DFT results

| formula | symmetry | system | method | result | observed |
|---|---|---|---|---|---|
| orthorhombic MoTiKRbN<sub>4</sub> | Pca2<sub>1</sub> | temperature: 300 | Boltzmann equation in PET-MAD, on a structure that the potential relaxed and DFT didn't | average κ<sub>L</sub> at room temperature (MLIP, BTE) 1.33 W/(m·K); κ<sub>ph</sub> at room temperature along the most thermally conductive direction, from the BTE using a machine learning potential (MLP) 1.38 W/(m·K); smallest eigenvalue of κ<sub>lat</sub> (ML potential, phonon BTE, T = 300 K) 1.30 W/(m·K); ratio of largest to smallest principal lattice thermal conductivity at room temperature from the phonon Boltzmann equation with a machine-learnt potential 1.06; isotropic average of κ<sub>l</sub> at room temperature in the absence of isotopic disorder (MLFF-based Boltzmann transport calculation) 1.33 W/(m·K); phonon ⟨Γ/ω⟩ at room temperature (MLIP, BTE) 5.58 % | - |
| rhombohedral Be<sub>5</sub>PoTe<sub>4</sub> | R3m | temperature: 300 | Boltzmann equation in PET-MAD, on a structure that the potential relaxed and DFT didn't | average κ<sub>L</sub> at room temperature (MLIP, BTE) 32.94 W/(m·K); isotropic average of κ<sub>l</sub> at room temperature in the absence of isotopic disorder (MLFF-based Boltzmann transport calculation) 45.61 W/(m·K); phonon ⟨Γ/ω⟩ at room temperature (MLIP, BTE) 0.38 %; Γ<sub>4ph</sub>/Γ<sub>total</sub> of heat-carrying modes (300 K, BTE, ML potential) 12.0 %; mean free path above which phonons carry half of the heat at room temperature (Boltzmann transport, machine-learned potential) 113.4 nm | - |
| orthorhombic CdNaSb | Pnma | temperature: 300 | Boltzmann equation in PET-MAD, on a structure that the potential relaxed and DFT didn't | average κ<sub>L</sub> at room temperature (MLIP, BTE) 0.98 W/(m·K); κ<sub>ph</sub> at room temperature along the most thermally conductive direction, from the BTE using a machine learning potential (MLP) 1.23 W/(m·K); smallest eigenvalue of κ<sub>lat</sub> (ML potential, phonon BTE, T = 300 K) 0.70 W/(m·K); ratio of largest to smallest principal lattice thermal conductivity at room temperature from the phonon Boltzmann equation with a machine-learnt potential 1.74; isotropic average of κ<sub>l</sub> at room temperature in the absence of isotopic disorder (MLFF-based Boltzmann transport calculation) 0.98 W/(m·K); phonon ⟨Γ/ω⟩ at room temperature (MLIP, BTE) 4.80 % | - |
| cubic PbPdZr | F-43m | temperature: 300 | Boltzmann equation in PET-MAD, on a structure that the potential relaxed and DFT didn't | average κ<sub>L</sub> at room temperature (MLIP, BTE) 10.84 W/(m·K); κ<sub>ph</sub> at room temperature along the most thermally conductive direction, from the BTE using a machine learning potential (MLP) 10.84 W/(m·K); smallest eigenvalue of κ<sub>lat</sub> (ML potential, phonon BTE, T = 300 K) 10.84 W/(m·K); ratio of largest to smallest principal lattice thermal conductivity at room temperature from the phonon Boltzmann equation with a machine-learnt potential 1.00; isotropic average of κ<sub>l</sub> at room temperature in the absence of isotopic disorder (MLFF-based Boltzmann transport calculation) 10.98 W/(m·K); phonon ⟨Γ/ω⟩ at room temperature (MLIP, BTE) 0.62 % | - |
| BePd4S5 | I-4m2 | temperature: 300 | Boltzmann equation in PET-MAD, on a structure that the potential relaxed and DFT didn't | average κ<sub>L</sub> at room temperature (MLIP, BTE) 28.63 W/(m·K); κ<sub>ph</sub> at room temperature along the most thermally conductive direction, from the BTE using a machine learning potential (MLP) 36.71 W/(m·K); smallest eigenvalue of κ<sub>lat</sub> (ML potential, phonon BTE, T = 300 K) 12.48 W/(m·K); ratio of largest to smallest principal lattice thermal conductivity at room temperature from the phonon Boltzmann equation with a machine-learnt potential 2.94; isotropic average of κ<sub>l</sub> at room temperature in the absence of isotopic disorder (MLFF-based Boltzmann transport calculation) 31.69 W/(m·K); phonon ⟨Γ/ω⟩ at room temperature (MLIP, BTE) 0.40 % | - |
| tetragonal ordered Cu<sub>2</sub>Cd<sub>0.5</sub>Zn<sub>0.5</sub>O<sub>4</sub> | I-4 | temperature: 300 | Boltzmann equation in PET-MAD, on a structure that the potential relaxed and DFT didn't | average κ<sub>L</sub> at room temperature (MLIP, BTE) 2.80 W/(m·K); κ<sub>ph</sub> at room temperature along the most thermally conductive direction, from the BTE using a machine learning potential (MLP) 3.08 W/(m·K); smallest eigenvalue of κ<sub>lat</sub> (ML potential, phonon BTE, T = 300 K) 2.66 W/(m·K); ratio of largest to smallest principal lattice thermal conductivity at room temperature from the phonon Boltzmann equation with a machine-learnt potential 1.16; isotropic average of κ<sub>l</sub> at room temperature in the absence of isotopic disorder (MLFF-based Boltzmann transport calculation) 2.82 W/(m·K); phonon ⟨Γ/ω⟩ at room temperature (MLIP, BTE) 3.14 % | - |
| GaTaO4 | I41md | temperature: 300 | Boltzmann equation in PET-MAD, on a structure that the potential relaxed and DFT didn't | average κ<sub>L</sub> at room temperature (MLIP, BTE) 7.69 W/(m·K); κ<sub>ph</sub> at room temperature along the most thermally conductive direction, from the BTE using a machine learning potential (MLP) 9.30 W/(m·K); smallest eigenvalue of κ<sub>lat</sub> (ML potential, phonon BTE, T = 300 K) 6.89 W/(m·K); ratio of largest to smallest principal lattice thermal conductivity at room temperature from the phonon Boltzmann equation with a machine-learnt potential 1.35; isotropic average of κ<sub>l</sub> at room temperature in the absence of isotopic disorder (MLFF-based Boltzmann transport calculation) 7.71 W/(m·K); phonon ⟨Γ/ω⟩ at room temperature (MLIP, BTE) 2.67 % | - |
| rhombohedral Pb<sub>6</sub>Tl<sub>6</sub>CdK<sub>6</sub> | R-3 | temperature: 300 | Boltzmann equation in PET-MAD, on a structure that the potential relaxed and DFT didn't | average κ<sub>L</sub> at room temperature (MLIP, BTE) 0.24 W/(m·K); κ<sub>ph</sub> at room temperature along the most thermally conductive direction, from the BTE using a machine learning potential (MLP) 0.28 W/(m·K); smallest eigenvalue of κ<sub>lat</sub> (ML potential, phonon BTE, T = 300 K) 0.22 W/(m·K); ratio of largest to smallest principal lattice thermal conductivity at room temperature from the phonon Boltzmann equation with a machine-learnt potential 1.26; isotropic average of κ<sub>l</sub> at room temperature in the absence of isotopic disorder (MLFF-based Boltzmann transport calculation) 0.24 W/(m·K); phonon ⟨Γ/ω⟩ at room temperature (MLIP, BTE) 7.14 % | - |
| orthorhombic ZnGeN2 | Pna21 | temperature: 300 | Boltzmann equation in PET-MAD, on a structure that the potential relaxed and DFT didn't | average κ<sub>L</sub> at room temperature (MLIP, BTE) 67.48 W/(m·K); κ<sub>ph</sub> at room temperature along the most thermally conductive direction, from the BTE using a machine learning potential (MLP) 70.78 W/(m·K); smallest eigenvalue of κ<sub>lat</sub> (ML potential, phonon BTE, T = 300 K) 63.97 W/(m·K); ratio of largest to smallest principal lattice thermal conductivity at room temperature from the phonon Boltzmann equation with a machine-learnt potential 1.11; isotropic average of κ<sub>l</sub> at room temperature in the absence of isotopic disorder (MLFF-based Boltzmann transport calculation) 73.67 W/(m·K); phonon ⟨Γ/ω⟩ at room temperature (MLIP, BTE) 0.70 % | - |
| langasite-type HfGa<sub>5</sub>La<sub>3</sub>O<sub>14</sub> | - | temperature: 300 | Boltzmann equation in PET-MAD, on a structure that the potential relaxed and DFT didn't | average κ<sub>L</sub> at room temperature (MLIP, BTE) 1.38 W/(m·K); κ<sub>ph</sub> at room temperature along the most thermally conductive direction, from the BTE using a machine learning potential (MLP) 1.65 W/(m·K); smallest eigenvalue of κ<sub>lat</sub> (ML potential, phonon BTE, T = 300 K) 1.24 W/(m·K); ratio of largest to smallest principal lattice thermal conductivity at room temperature from the phonon Boltzmann equation with a machine-learnt potential 1.33; isotropic average of κ<sub>l</sub> at room temperature in the absence of isotopic disorder (MLFF-based Boltzmann transport calculation) 1.39 W/(m·K); phonon ⟨Γ/ω⟩ at room temperature (MLIP, BTE) 3.92 % | - |
| tetragonal Y<sub>2</sub>O<sub>2</sub>Te | I4/mmm | temperature: 300, grain: 50 | Boltzmann equation in PET-MAD, on a structure that the potential relaxed and DFT didn't | average κ<sub>L</sub> at room temperature (MLIP, BTE) 11.03 W/(m·K); κ<sub>ph</sub> at room temperature along the most thermally conductive direction, from the BTE using a machine learning potential (MLP) 13.96 W/(m·K); smallest eigenvalue of κ<sub>lat</sub> (ML potential, phonon BTE, T = 300 K) 5.17 W/(m·K); ratio of largest to smallest principal lattice thermal conductivity at room temperature from the phonon Boltzmann equation with a machine-learnt potential 2.70; isotropic average of κ<sub>l</sub> at room temperature in the absence of isotopic disorder (MLFF-based Boltzmann transport calculation) 11.23 W/(m·K); phonon ⟨Γ/ω⟩ at room temperature (MLIP, BTE) 1.32 % | - |
| tetragonal SnMgCs<sub>2</sub>Te<sub>4</sub> | I-42m | temperature: 300 | Boltzmann equation in PET-MAD, on a structure that the potential relaxed and DFT didn't | average κ<sub>L</sub> at room temperature (MLIP, BTE) 0.82 W/(m·K); κ<sub>ph</sub> at room temperature along the most thermally conductive direction, from the BTE using a machine learning potential (MLP) 1.34 W/(m·K); smallest eigenvalue of κ<sub>lat</sub> (ML potential, phonon BTE, T = 300 K) 0.56 W/(m·K); ratio of largest to smallest principal lattice thermal conductivity at room temperature from the phonon Boltzmann equation with a machine-learnt potential 2.41; isotropic average of κ<sub>l</sub> at room temperature in the absence of isotopic disorder (MLFF-based Boltzmann transport calculation) 0.83 W/(m·K); phonon ⟨Γ/ω⟩ at room temperature (MLIP, BTE) 2.56 % | - |
| tetragonal VScO<sub>4</sub> | I4<sub>1</sub>/amd | temperature: 300 | Boltzmann equation in PET-MAD, on a structure that the potential relaxed and DFT didn't | average κ<sub>L</sub> at room temperature (MLIP, BTE) 4.19 W/(m·K); κ<sub>ph</sub> at room temperature along the most thermally conductive direction, from the BTE using a machine learning potential (MLP) 4.54 W/(m·K); smallest eigenvalue of κ<sub>lat</sub> (ML potential, phonon BTE, T = 300 K) 4.01 W/(m·K); ratio of largest to smallest principal lattice thermal conductivity at room temperature from the phonon Boltzmann equation with a machine-learnt potential 1.13; isotropic average of κ<sub>l</sub> at room temperature in the absence of isotopic disorder (MLFF-based Boltzmann transport calculation) 4.19 W/(m·K); phonon ⟨Γ/ω⟩ at room temperature (MLIP, BTE) 3.51 % | - |
| trigonal CaSiTeO<sub>6</sub> | P312 | temperature: 300 | Boltzmann equation in PET-MAD, on a structure that the potential relaxed and DFT didn't | average κ<sub>L</sub> at room temperature (MLIP, BTE) 13.84 W/(m·K); κ<sub>ph</sub> at room temperature along the most thermally conductive direction, from the BTE using a machine learning potential (MLP) 17.43 W/(m·K); smallest eigenvalue of κ<sub>lat</sub> (ML potential, phonon BTE, T = 300 K) 6.66 W/(m·K); ratio of largest to smallest principal lattice thermal conductivity at room temperature from the phonon Boltzmann equation with a machine-learnt potential 2.62; isotropic average of κ<sub>l</sub> at room temperature in the absence of isotopic disorder (MLFF-based Boltzmann transport calculation) 14.16 W/(m·K); phonon ⟨Γ/ω⟩ at room temperature (MLIP, BTE) 0.84 % | - |
| orthorhombic CoNi<sub>2</sub>KO<sub>6</sub> | Cmcm | temperature: 300 | Boltzmann equation in PET-MAD, on a structure that the potential relaxed and DFT didn't | average κ<sub>L</sub> at room temperature (MLIP, BTE) 31.78 W/(m·K); κ<sub>ph</sub> at room temperature along the most thermally conductive direction, from the BTE using a machine learning potential (MLP) 48.84 W/(m·K); smallest eigenvalue of κ<sub>lat</sub> (ML potential, phonon BTE, T = 300 K) 2.51 W/(m·K); ratio of largest to smallest principal lattice thermal conductivity at room temperature from the phonon Boltzmann equation with a machine-learnt potential 19.50; isotropic average of κ<sub>l</sub> at room temperature in the absence of isotopic disorder (MLFF-based Boltzmann transport calculation) 33.38 W/(m·K); phonon ⟨Γ/ω⟩ at room temperature (MLIP, BTE) 0.72 % | - |
| rhombohedral GaLiO<sub>2</sub> | R-3m | temperature: 300 | Boltzmann equation in PET-MAD, on a structure that the potential relaxed and DFT didn't | average κ<sub>L</sub> at room temperature (MLIP, BTE) 9.87 W/(m·K); κ<sub>ph</sub> at room temperature along the most thermally conductive direction, from the BTE using a machine learning potential (MLP) 11.97 W/(m·K); smallest eigenvalue of κ<sub>lat</sub> (ML potential, phonon BTE, T = 300 K) 5.68 W/(m·K); ratio of largest to smallest principal lattice thermal conductivity at room temperature from the phonon Boltzmann equation with a machine-learnt potential 2.11; isotropic average of κ<sub>l</sub> at room temperature in the absence of isotopic disorder (MLFF-based Boltzmann transport calculation) 9.99 W/(m·K); phonon ⟨Γ/ω⟩ at room temperature (MLIP, BTE) 3.80 % | GaLiO2 (Pna21): thermal conductivity 17 W/(m K) (single crystal, 295 K, 3-omega) |